Within PBEsol, monoclinic HfTa2Se4 in C2/m is found to have a volume per atom of 19.9 Å³/atom.

rhombohedral GeSb2Te4 in R-3m (+3% biaxial strain in the (0001) plane) was studied in r2SCAN, where its volume per atom equals 30.4 Å³/atom.

Nb2MoO8 in Cmm2 (-2.4% uniaxial strain along [010]) was studied in PET-MAD-S 1.6 (machine-learned potential), where its volume per atom equals 13.9 Å³/atom.

monoclinic VRe in P21/m was studied in PBEsol, where its volume per atom equals 13.7 Å³/atom.

Within HSE06, SrScF5 in Immm is found to have a volume per atom of 17.7 Å³/atom.

orthorhombic Mn7LiCu4 in Pmm2 was studied in SevenNet-0 (machine-learned potential), where its volume per atom equals 11.4 Å³/atom.

hexagonal Y5Ge3 in P63/mcm was studied in PET-OMat-S (machine-learned potential), where its volume per atom equals 25.2 Å³/atom.

tetragonal Ca2CoO2Cl2 in I4/mmm was studied in rev-vdW-DF2, where its volume per atom equals 15.7 Å³/atom.

Within EAM (force field), rhombohedral Au4AgCuAl2 in R-3m is found to have a volume per atom of 16.6 Å³/atom.

Within PET-OMat-S (machine-learned potential), monoclinic BaSbO3 in C2/m (+0.75% uniaxial strain along [001]) is found to have a volume per atom of 15.8 Å³/atom.

BeO2 in Pa-3 was studied in PBEsol, where its volume per atom equals 6.5 Å³/atom.

Within HISS, trigonal Ru6PtNi2 in P-3m1 (at 3 GPa) is found to have a volume per atom of 12.7 Å³/atom.

Within vdW-DF-C09, BaCu2O2 in I41/amd is found to have a volume per atom of 16.1 Å³/atom. As measured, it has a volume of 16.48 Å³/atom (diffraction).

Within PET-OMat-S (machine-learned potential), monoclinic Ta2NbSbO10 in Cm is found to have a volume per atom of 14.2 Å³/atom.

tetragonal PbO2 in I41/amd (+3% biaxial strain in the (100) plane) was studied in WC, where its volume per atom equals 17.6 Å³/atom. When unstrained PbO2 (P42/mnm) is measured, the volume is 13.88 Å³/atom (diffraction).

cubic Ti3Pb in Pm-3m was studied in r2SCAN, where its volume per atom equals 18.5 Å³/atom.